La3Al11 (Immm): calculated and measured properties

### Formation energy
| source | value | notes |
|---|---|---|
| r²SCAN+rVV10 | -0.415 eV/atom | calculated |
| PBE | -0.39 eV/atom | calculated |
| r²SCAN | -0.414 eV/atom | calculated |
| lab | -574 kJ/mol, or -0.425 eV per atom | formation enthalpy, give or take 0.021, by direct calorimetry |
| lab | -574 kJ/mol, or -0.4249 eV/atom | formation enthalpy, powder, direct calorimetry |